DFT results

r²SCAN predicts that CrMoFe<sub>2</sub>As<sub>4</sub> (Pm, monoclinic) has a mean atomic volume of 15 Å3/atom.
r²SCAN predicts that Rb<sub>2</sub>KAg<sub>3</sub>Sb<sub>2</sub> (R-3m, rhombohedral) ((10-10)-plane biaxial strain: +1%) has a mean atomic volume of 34 Å3/atom.
MS0 gives lanthanum hexaboride (Pm-3m, cubic) a mean atomic volume of 10 Å3/atom. Measurements on it find a volume of 10.26 Å³/atom (diffraction).
HSE06+D3 predicts that Ge<sub>2</sub>H<sub>6</sub>O<sub>2</sub>S (Cmcm, orthorhombic) has a mean atomic volume of 14 Å3/atom.
r2SCAN+D3(BJ) gives C<sub>6</sub>H<sub>8</sub>O<sub>4</sub> (P1, triclinic) (pressure: 3 GPa) (remark: doubtful: the cell's symmetry or starting geometry may have kept it from a lower structure) a mean atomic volume of 8 Å3/atom. Experiment gives C6H8O4 (P1) at ambient pressure a volume of 9.21 Å³/atom (293 K, diffraction).
rVV10 gives CH3F (P21/c) a mean atomic volume of 9 Å3/atom.
PBEsol predicts that Al2SSe2 (I41md) (at 2 GPa) has a mean atomic volume of 25 Å3/atom.
vdW-DF2 gives Ba<sub>2</sub>Ag<sub>2</sub>Pd<sub>2</sub>Sb<sub>3</sub> (I-4m2, tetragonal) a mean atomic volume of 31 Å3/atom.